| crystal | symmetry | case | measured | theory | result |
|---|---|---|---|---|---|
| Hf2TiSe6 | R-3 | +1.5% biaxial strain in the (0001) plane | - | HSE06+D3(BJ) | theoretical smallest direct gap 1.166 eV; energy relative to the unstrained cell 4.835 meV/atom; mean in-plane stress, positive in tension 2.228 GPa |
| CaMg2Te3 | Immm | - | - | HSE06 | theoretical smallest direct gap 2.415 eV |
| triclinic CdZnMgSe3 | P1, no. 1 | - | - | HSE06 | theoretical smallest direct gap 2.499 eV |
| monoclinic GaAlIn4N6 | Pm, no. 6 | +1% [100] uniaxial strain | - | HSE06 | theoretical smallest direct gap 1.213 eV; energy relative to the unstrained cell 0.861 meV/atom; uniaxial stress, positive in tension 2.016 GPa |
| cubic OsNbAs | F-43m, no. 216 | - | - | HSE06 | theoretical smallest direct gap 2.250 eV; hole mass (harmonic mean over directions) 0.464 m_e; shear modulus (Hill average) 86.14 GPa; Young's modulus (Hill average) 229.1 GPa; elastic constant C11 318.8 GPa; elastic constant C12 177.2 GPa |
| rhombohedral Ga4C3 | R-3m, no. 166 | (0001) in-plane biaxial strain of +1.6% | - | GW (G0W0@r²SCAN) | theoretical smallest direct gap 1.877 eV |
| rhombohedral ordered Cd0.8Zn0.2S0.8Se0.2 | R3m, no. 160 | (0001) in-plane biaxial strain of +1.2% | - | HISS+SOC | theoretical smallest direct gap 2.434 eV |
| InAl3P3As | P3m1 | on the lattice of GaAl3P3As | - | HSE06 | theoretical smallest direct gap 2.517 eV |
| GaAl5P5As | Cm | +2% biaxial strain in the (001) plane | - | HISS | theoretical smallest direct gap 2.822 eV |
| orthorhombic Zn5MgSe6 | Pmm2, no. 25 | - | - | RS-DDH | theoretical smallest direct gap 2.680 eV |
| YIn6GaN8 | P3m1 | - | - | HSE06 | theoretical smallest direct gap 1.123 eV |
| orthorhombic InCuS2 | Pmn21, no. 31 | - | InCuS2 (I-42d): band gap = 1.5 eV (optical absorption and thermoreflectance) | HSE06 | theoretical smallest direct gap 0.222 eV |
| orthorhombic ordered Mg0.25Zn0.75S0.5Te0.5 | Amm2, no. 38 | - | - | HSE06 | theoretical smallest direct gap 1.938 eV; hole mass (harmonic mean over directions) 0.359 m_e |
| B2PAs | I-42d | -4.5% uniaxial strain along [110] | - | HISS | theoretical smallest direct gap 1.827 eV |
| monoclinic ZnMgRb2STe2 | Cm, no. 8 | same cell size and shape as K2MgZnSTe2 | - | HSE06 | theoretical smallest direct gap 3.164 eV |
| rhombohedral Y3LaSr3O9 | R3, no. 146 | - | - | HISS+SOC | theoretical smallest direct gap 5.786 eV |
| hexagonal AlAgO2 | P63/mmc, no. 194 | uniaxially strained by +2.25% along [1-100], zero transverse strain | - | DD-RSH-CAM | theoretical smallest direct gap 4.705 eV |
| tetragonal Mg2SiO4 | I-42d, no. 122 | - | Mg2SiO4 (forsterite, Pnma): optical gap = 7.5 eV (single crystal, onset of absorption, possibly excitonic, band gap may be higher, optical transmission) | r2SCAN | theoretical smallest direct gap 5.298 eV |
| tetragonal ordered Mg0.5Zn0.5O | I41/amd, no. 141 | uniaxially strained by -2.4% along [001], zero transverse strain | Mg0.5Zn0.5O (alloy, P63mc): band gap = 4.5 eV (film) | PBEsol | theoretical smallest direct gap 3.332 eV |
| triclinic Sb2SnSe5 | P1, no. 1 | - | - | HISS | theoretical smallest direct gap 2.611 eV |
| wurtzite BeS | P63mc | -1.5% biaxial strain in the (11-20) plane | - | TASK | theoretical smallest direct gap 6.349 eV |
| triclinic Al2BaSiSe6 | P1, no. 1 | (010) in-plane biaxial strain of -1.2% | - | HSE06 | theoretical smallest direct gap 3.361 eV; energy relative to the unstrained cell 1.350 meV/atom; mean in-plane stress, positive in tension -0.685 GPa |
| orthorhombic ordered In0.6Ga0.4P0.6As0.4 | Imm2, no. 44 | (001) in-plane biaxial strain of -1% | - | PBEsol | theoretical smallest direct gap 0.357 eV |
| tetragonal Pb2BeMgP4 | I-4, no. 82 | - | - | DD-PBE0 | theoretical smallest direct gap 0.629 eV |